Simulation summary

vdW-DF2 predicts that tetragonal Ni11Ge2Te4 [P4mm] (P = 8 GPa) has an electronic density of states near the Fermi level (within about 0.4 eV) of 0.659 states/eV per atom. PBE+D3(BJ) gives orthorhombic W3MoSe8 [Pmm2] (remark: doubtful) an effective mass of electrons of 0.74 m₀. PBE+D3(BJ) gives 1T-HfS2 [P-3m1] (+0.8% biaxial strain in the (0001) plane) (remark: without LO-TO splitting) a highest phonon wavenumber at q = 0 (without LO–TO splitting) of 329 1/cm. In the lab, unstrained HfS2 (P-3m1) shows a highest zone-centre phonon of 336 cm⁻¹ (single crystal, Raman scattering). r2SCAN+rVV10 gives a sheet of GeBiSbTe4 (+1% biaxial strain in its plane) a calculated energy band gap of 0.45 eV. DFT (PBE) gives monoclinic HfTi2NiSi4 [Pm] (P = 5 GPa) a total DOS at the Fermi energy of 0.601 states/eV per atom. DFT (PBE) predicts that Sr2HfMnO6 [P4/mmm] (remark: not the ground state) has a ΔHf of -2.80 eV per atom. SevenNet-0+D3(BJ) (machine-learned potential) predicts that kyanite (Al2SiO5) [P-1] (-1.5% uniaxial strain along [001]) has an average volume per atom of 9.2 Å^3/atom. Measurements on unstrained Al2SiO5 (P-1) find a volume of 9.19 Å³/atom (diffraction). DFT (PBE) gives fluorite-type cobalt disilicide an average volume per atom of 12.8 Å^3/atom. Measurements on it find a volume of 12.87 Å³/atom (diffraction). HSE06@PBE gives orthorhombic GaAl3As4 [Amm2] ((100)-plane biaxial strain: +2.4%, cell clamped out of plane) a calculated energy band gap of 1.54 eV. In the lab, unstrained Ga0.25Al0.75As (alloy, F-43m) shows a band gap of 2.0 eV (300 K, indirect, Schottky barrier photoresponse). rigid-ion Morse (force field) gives Mg5ZnO6 [P31m] (at 15 GPa) an average volume per atom of 10.3 Å^3/atom. DFT (PBE) predicts that trigonal Cu2ZnSiO4 [P-3m1] has an electronic density of states near the Fermi level (within about 0.2 eV) of 0.388 states/eV per atom. MACE-MPA-0 (machine-learned potential) predicts that MoW [Cmm2] has an average volume per atom of 15.9 Å^3/atom. r2SCAN meta-GGA predicts that orthorhombic SrCaAsI [Pmm2] (biaxial ε∥ = +1%, (001) plane) has a lattice parameter along the a axis of 4.934 Å, a cell length b of 5.028 Å, a unit cell dimension c of 7.228 Å, a D_calc of 3.051 g/cm³, a mean nearest-neighbour distance of 2.951 Å and a d_min(Ca–first shell) of 2.800 Å. DFT-LDA predicts that tetragonal CsKF2 [P4/mmm] has an average volume per atom of 21.6 Å^3/atom. DFT (PBE) predicts that hexagonal perovskite cesium magnesium chloride ((0001)-plane biaxial strain: -4.5%, cell clamped out of plane) has a mean nearest-neighbour distance of 2.715 Å, a d_min(Cl–first shell) of 2.505 Å and a distance from chlorine to the furthest atom in its first coordination sphere of 2.505 Å. MACE-MPA-0 (machine-learned potential) predicts that orthorhombic CoPd3Si8 [Pmmm] has an average volume per atom of 15.4 Å^3/atom.